Calculated properties

RuCuAl4 [P4/mmm], +1.5% biaxial strain in the (110) plane by GGA-PBE -> density of states within about 0.2 eV of the Fermi level 0.359 states/eV per atom, energy relative to the unstrained cell 4.485 meV/atom, mean in-plane stress, positive in tension 2.771 GPa
MnFePt [Cm] by PET-OMat-S (machine-learned potential) (remark: doubtful) -> bulk modulus 152 GPa
CdZnO₂ [P-4m2] by GGA-PBEsol -> lowest optical phonon at the zone centre (negative if imaginary) 93.64 cm⁻¹
Pt₈GeSi₃ [Pm] by GGA-PBEsol -> formation energy -0.59 eV/atom
SnGe₇ [P-43m] by MACE-MPA-0 (machine-learned potential) -> volume 24.7 Å³/atom
ScZr₃Al₁₂ [P4mm] by MACE-MPA-0 (machine-learned potential) (remark: without LO-TO splitting) -> highest zone-center phonon frequency 346 cm-1
AgNi2Sn [F-43m] by SCAN -> volume 14.4 Å³/atom
Ca₂Ni₃Si₂ [Pmma] by GGA-PBE -> lattice constant a 9.033 Å, lattice constant b 3.895 Å, lattice constant c 6.922 Å
YReFe₂Si₂ [Cmmm] by WC -> density of states within about 0.2 eV of the Fermi level 0.827 states/eV per atom, spin polarisation near the Fermi level -30.22 %, largest spin moment on one atom 1.602 μB
ZnMn2Te4 [Fd-3m] by GGA-PBE -> volume 27.1 Å³/atom
Sc₇AlN₈ [C2/m], +1% uniaxial strain along [010] by GGA-PBEsol -> volume 10.9 Å³/atom
HfZrC₂ [P4/mmm], -3.6% uniaxial strain along [001], other dimensions held by GGA-PBEsol -> mean distance to the nearest neighbour 2.236 Å, shortest distance from Zr to its first shell of neighbours 2.236 Å, longest distance from Zr to its first shell of neighbours 2.319 Å
zinc-blende GaSb, -1.5% uniaxial strain along [111] by rev-vdW-DF2 -> energy relative to the unstrained cell 1.933 meV/atom, uniaxial stress, positive in tension -1.210 GPa
Pb4SSe2Te [Pmm2], -4.5% biaxial strain in the (001) plane by HSEsol -> calculated band gap 1.02 eV
cubic SrSnO₃ by RPBE -> volume 14.2 Å³/atom; vs measured: SrSnO3 (Pnma): volume = 13.07 Å³/atom (diffraction)
HfPI [P3m1] by vdW-DF2 -> elastic constant C13 6.87 GPa, elastic constant C33 29.46 GPa, elastic constant C44 5.28 GPa, Poisson's ratio (Hill average) 0.264
PbSiGe2 [P3m1], at 3 GPa by GGA-PBE -> volume 25.6 Å³/atom
HfTiI₈ [P2], +1% uniaxial strain along [010] by PBE0 -> calculated smallest direct gap 2.700 eV
γ-TiAl [P4/mmm], at 9 GPa by GGA-PBE -> lowest optical phonon at the zone centre (negative if imaginary) 290.3 cm⁻¹
SnSiO₄ [Pnc2] by SevenNet-0 (machine-learned potential) (remark: doubtful: it relaxed to a cell whose proportions differ from the given one's by over 8%) -> shear modulus (Hill average) 58.61 GPa, Young's modulus (Hill average) 152.5 GPa, Poisson's ratio (Hill average) 0.301, longitudinal speed of sound in a polycrystal 6.138 km/s, transverse speed of sound in a polycrystal 3.273 km/s, elastic Debye temperature 494.6 K
4H-Ge [P6₃/mmc], +0.75% biaxial strain in the (10-10) plane by GGA-PBEsol (remark: without LO-TO splitting) -> highest zone-center phonon frequency 285 cm-1; vs measured: unstrained Ge (diamond cubic, Fd-3m): highest zone-centre phonon = 300.5 cm⁻¹ (300 K, micro-Raman spectroscopy)
InGaAlAs3 [P3m1] by GGA-PBEsol -> volume 24.5 Å³/atom
Al₂S₃ [R-3c] by HSEsol -> calculated smallest direct gap 3.611 eV; vs measured: Al2S3 (α, P61): band gap = 4.1 eV (300 K)
Ti₂TaVS₈ [Cmm2] by GGA-PBEsol -> density 4.326 g/cm³, mean distance to the nearest neighbour 2.333 Å, lattice constant a 8.205 Å, lattice constant b 8.261 Å, lattice constant c 6.615 Å, mean distance from the S site to its 3 nearest neighbours 2.382 Å
ZrSnS₄ [P2/m], at 1 GPa by PET-MAD-S 1.6+D3(BJ) (machine-learned potential) -> lowest optical phonon at the zone centre (negative if imaginary) 61.75 cm⁻¹
GeSiO₄ [P6₃], +3% uniaxial strain along [0001] by PET-OMAD-S (machine-learned potential) -> volume 16.8 Å³/atom
Ga₄TeSe₃ [P3m1] by r²SCAN+D3(BJ) -> volume 26.0 Å³/atom
kyanite (Al2SiO5) [P-1] by GGA-PBEsol -> lattice constant a 5.586 Å, lattice constant b 7.141 Å, lattice constant c 7.872 Å, density 3.640 g/cm³, mean distance to the nearest neighbour 1.724 Å, shortest distance from Al to another atom 1.825 Å; vs measured: a = 7.126, b = 7.852, c = 5.572 Å (single crystal, single-crystal X-ray diffraction, on the paper's own axes), density = 3.674 g/cm³ (kyanite, end-member composition)
Rb2MgFeF6 [R-3m] by PBE+U -> volume 15.6 Å³/atom
Mg₄STe₃ [P-4m2], +1.5% biaxial strain in the (001) plane, other dimensions held by optB88-vdW -> energy relative to the unstrained cell 3.841 meV/atom, mean in-plane stress, positive in tension 1.267 GPa
Na₂Ag₃Cl₅ [C2/m], -3% biaxial strain in the (100) plane by GGA-PBEsol -> energy relative to the unstrained cell 5.491 meV/atom, mean in-plane stress, positive in tension -1.425 GPa
MgCo₃O₄ [P3m1] by PET-OMat-S (machine-learned potential) (remark: without LO-TO splitting) -> highest zone-center phonon frequency 594 cm-1